{"formula": "trigonal selenium", "xc": "HSE06", "theoretical direct gap E_g,dir [eV]": 1.186, "lab value": "smallest direct gap = 1.95 eV (at an unstated temperature)"}
{"formula": "CsSb2Se4", "sg": "P-1", "case": "(001) in-plane biaxial strain of +1%", "xc": "PBE+D3(BJ)", "m_e* [m_e]": 0.67}